Calculated properties

Compound, Symmetry, Case, Method, Remark, V/N [Å³ per atom], experimental value
ordered Ba2.5Sr0.5OSe2, C2/m, -, HSE06, -, 30.8, -
ZnTl2Se4, I-42m, -, r²SCAN+rVV10, -, 27.9, -
Sc2SiTe, R-3m, -, HSE03+SOC, -, 23.0, -
Sc2SeS, R-3m, -, PBEsol, -, 18.3, -
YTaO4, I41/amd, -, PET-OMAD-S (machine-learned potential), -, 14.4, YTaO4 (P2/c): volume 12.22 Å³/atom (diffraction)
Nb2Mo3N5, P-6m2, -, r2SCAN, -, 10.4, -
NaCuCdS2, P3m1, -, PBEsol, -, 19.7, -
zinc-blende ZnO, -, +2.4% strain applied along the [001] axis, PBEsol, -, 11.9, unstrained ZnO (P63mc): volume 11.80 Å³/atom (diffraction)
AuPbAs, P3m1, -, r2SCAN, -, 24.5, -
In2BNAs2, P3m1, -, r2SCAN, -, 19.1, -
Au2AsPS8, C2, -, PBEsol, -, 22.9, -
Co2Al3, P-3m1, -, AM05, -, 13.3, -
ZnTaN2, I41/amd, -, HSE06, -, 10.3, -
ZnS, P3m1, -2% biaxial strain in the (11-20) plane, PBEsol, -, 18.8, "unstrained ZnS (10-layer polytype, P63mc): volume 19.76 Å³/atom (diffraction)"
Pt3Au2, P-3m1, -, PBEsol, -, 15.8, -
PtPd2Cu, P4/mmm, -, PET-MAD-S 1.6 (machine-learned potential), -, 14.2, -
GeS2O8, C2/m, -, r²SCAN+D3(BJ), -, 12.5, -
Y2PdGe, Amm2, -, r²SCAN-L, -, 22.8, -
MgMnSe2, Cm, -, PBEsol, not the ground state, 25.3, -
PdAg2Ga, Fmmm, -, r2SCAN, -, 16.2, -
BaPdLiGa, R3m, -, LDA, -, 22.7, -
FeMn2CoAl2, I4/mmm, -, HSEsol, -, 13.4, -
GeBiTe2Se, C2, biaxially strained by +0.5% in the (001) plane, LDA, -, 30.3, -
ordered Hf1.5Ti1.5MoGa2, C2/m, -, PBEsol, -, 16.6, -
WSTe, F-43m, -, HSE12, -, 22.2, -
Lu2PtPd, Fm-3m, -, PBEsol, -, 19.4, -
wurtzite CdTe, P63mc, -, LDA, -, 33.0, CdTe (F-43m): volume 34.01 Å³/atom (diffraction)
ordered In0.5Ga0.5Te, I4/mcm, -1% strain applied along the [100] axis, r2SCAN, -, 30.5, -
Pb2CdSnTe4, R-3m, -, HSE06, -, 32.2, -
AgSn, P21/m, -, optPBE-vdW, -, 23.1, -
Hf3Zr3C, P1, -, PBEsol, -, 20.0, -
MgTlInZnF6, F-43m, -, LDA, -, 13.2, -